Ga2AlP2As [Cm], +0.8% uniaxial strain along [100] by GFN1-xTB (tight binding) → E_strain 0.423 meV/atom, uniaxial stress σ (positive in tension) 0.758 GPa
BaMg₂O₃ [P3̄m1, #164] by GGA-PBEsol → B_0 112 GPa
NaBaBi [P4/nmm, #129] by GGA-PBEsol → lowest ω_opt(Γ) (< 0 if imaginary) 42.68 1/cm, average κ_L at 300 K 2.246 W/m·K, κ_L (⊥ c, 300 K) 2.516 W/m·K, c-axis phonon thermal conductivity κ_ph at T = 300 K 1.707 W/m·K, average lattice thermal conductivity of the isotopically pure crystal at 300 K 2.249 W/m·K
SrCaTiPtO6 [I-4] by LAK (remark: doubtful: it includes the strain energy of another functional's geometry) → ΔH_f -2.63 eV/atom
Mg₃Zn₂O₅ [R3̄m, #166], under 4 GPa by PET-OMAD-S (machine-learned potential) → cell volume per atom 9.3 Å^3/atom
γ′-Ni3Al [Pm-3m] by AM05 (remark: without LO-TO splitting) → highest-frequency Γ mode without LO–TO splitting 347 1/cm
beta-BeO by r²SCAN+D3(BJ) (remark: without LO-TO splitting) → highest-frequency Γ mode without LO–TO splitting 1003 1/cm [experiment: BeO (bromellite, P63mc): highest zone-centre phonon = 1097 cm⁻¹ (Raman)]
BaZn₂O₃ [Immm, #71] by WC → orientationally averaged effective hole mass (harmonic average) 0.911 m_e
MgCd₃Hg₂S₆ [P3m1, #156], +1.6% [112̄0] uniaxial strain by BEEF-vdW → cell volume per atom 26.6 Å^3/atom
Sr₂H₂BrI [P4mm, #99] by HSEsol → cell volume per atom 23.2 Å^3/atom
In₃Ga₂As₅ [R3m, #160] by r²SCAN → length of lattice vector a 4.196 Å, lattice constant c 51.54 Å, ρ 5.441 g/cm3, average nearest-neighbor distance ⟨d_NN⟩ 2.529 Å, minimum first-shell coordination distance d_min of As 2.450 Å, d_max from As to its first coordination shell 2.646 Å
CaZr₂Pd₂ [I4/mmm, #139] by r²SCAN+SOC → ΔH_f -0.43 eV/atom
Sc₅Co₄Ni [P4/mmm, #123], [100] axis strained by +2.4%, remaining dimensions unchanged by SevenNet-l3i5 (machine-learned potential) → lowest ω_opt(Γ) (< 0 if imaginary) 43.44 1/cm
Al₄BAs₃Sb₂ [R3m, #160] by r²SCAN → calculated E_gap 0.00 eV
Hg₅STe₄ [R3m, #160] by r²SCAN → electronic DOS in a window of about ±0.2 eV centered on the Fermi energy 0.053 states/eV per atom
MoSi₅C₆ [P3m1, #156] by GFN1-xTB (tight binding) → lowest ω_opt(Γ) (< 0 if imaginary) 83.00 1/cm
Tl₄CuAg₃S₄ [I4̄2m, #121] by SCAN+rVV10 → average electron effective mass 0.18 m_e
CsCuClBr [Cmcm] by HSE06 → calculated E_gap 3.29 eV
Mg3CuGa2Al3 [P-62m] by GGA-PBEsol → ΔH_f -0.16 eV/atom
zinc-blende BeS [F4̄3m, #216], biaxially strained by +2% in the (110) plane, cell otherwise fixed by PET-MAD-S 1.6 (machine-learned potential) → lowest ω_opt(Γ) (< 0 if imaginary) 528.6 1/cm
Hf₄Cr [I4/m, #87], cell parameters taken from Ta₄Cr by r²SCAN → electronic DOS in a window of about ±0.2 eV centered on the Fermi energy 1.011 states/eV per atom
MgTaAu₂ [P4/mmm, #123] by mBEEF → cell volume per atom 16.8 Å^3/atom
3R-WS₂ [R3m, #160], under 0.5 GPa by r²SCAN+D3(BJ) → cell volume per atom 17.8 Å^3/atom [experiment: WS2 (R3m) at ambient pressure: volume = 17.74 Å³/atom (diffraction)]
Cu₂InGaSe₄ [I4̄2m, #121], cell parameters taken from Cu₂InGaS₄ by HSE06 → calculated direct gap E_g,dir 1.359 eV